CsRbNaYCl$_{6}$ in #216 by hybrid DFT (HSE06) => calculated energy gap 6.5 eV
YCu$_{2}$BiO$_{2}$Se$_{2}$ in #8 by PBEsol+U => calculated energy gap 1.1 eV
K$_{4}$Li$_{2}$AlGaP$_{4}$ in #23, under biaxial strain of -1.5% in the (001) plane by hybrid DFT (HSE06) => calculated energy gap 2.5 eV
NaInGeS$_{4}$ in #82 by WC => calculated energy gap 2.5 eV
MgHg$_{3}$STe$_{3}$ in #25 by hybrid DFT (HSE06) (remark: doubtful) => calculated energy gap 0.6 eV
TiSiC$_{2}$ in #186 by mBJ => calculated energy gap 1.7 eV
niobium(IV) carbide in #187, +1.6% [0001] uniaxial strain, lateral dimensions fixed by PBEsol+SOC => calculated energy gap 0.0 eV [measured: unstrained NbC (phase not stated): band gap 0 eV (a metal, no gap)]
In$_{2}$BSbAs$_{2}$ in #44, +1% [100] uniaxial strain, lateral dimensions fixed by hybrid DFT (HSE06) => calculated energy gap 0.0 eV
Cd$_{2}$SnSe$_{3}$S in #1 by DFT (PBEsol) => calculated energy gap 0.7 eV
Cr$_{2}$S$_{2}$ClI in #25 by DFT-LDA (remark: doubtful: the gap is so narrow that the bands may be crossed or inverted) => calculated energy gap 0.1 eV
CeZnPb in #194 by DFT (r2SCAN) => calculated energy gap 0.0 eV
strontium pyrotantalate in #36 by DFT-LDA => calculated energy gap 2.8 eV [measured: Sr2Ta2O7 (Cmcm): band gap 4.6 eV (powder)]
wolframite-type gallium orthotantalate in #13, under biaxial strain of -1% in the (010) plane by hybrid DFT (HSE06) => calculated energy gap 5.2 eV [measured: unstrained GaTaO4 (P2/c): band gap 4.61 eV (powder, diffuse reflectance)]
SbAs$_{3}$Te$_{6}$ in #11, (001)-plane biaxial strain: +3.6%, cell clamped out of plane by r2SCAN0 => calculated energy gap 1.3 eV
LiAsO2 in P21/m by r2SCAN+D3(BJ) => calculated energy gap 3.0 eV
copper selenophosphate in #121 by TPSSh => calculated energy gap 0.8 eV [measured: Cu3PSe4 (Pmn21): band gap 1.4 eV (powder, 295 K, diffuse reflectance)]
CsY$_{2}$Br$_{7}$ in #65 by hybrid DFT (HSE06) => calculated energy gap 4.1 eV
Y4Sb3Bi in Pmmm by hybrid DFT (HSE06) => calculated energy gap 0.0 eV
AlIn in Pmma by WC => calculated energy gap 0.0 eV
CdBe$_{3}$S$_{3}$Se in #25 by revPBE0 => calculated energy gap 4.3 eV
PtNi$_{7}$B$_{4}$ in #35 by HSEsol => calculated energy gap 0.0 eV
Mg2Cd6S7Se in P3m1 by DFT (r2SCAN) => calculated energy gap 1.5 eV
Sr$_{5}$Bi$_{2}$OSe in #123 by DSH => calculated energy gap 1.5 eV
Pb$_{5}$Se$_{2}$Te$_{3}$ in #71 by hybrid DFT (HSE06) => calculated energy gap 1.0 eV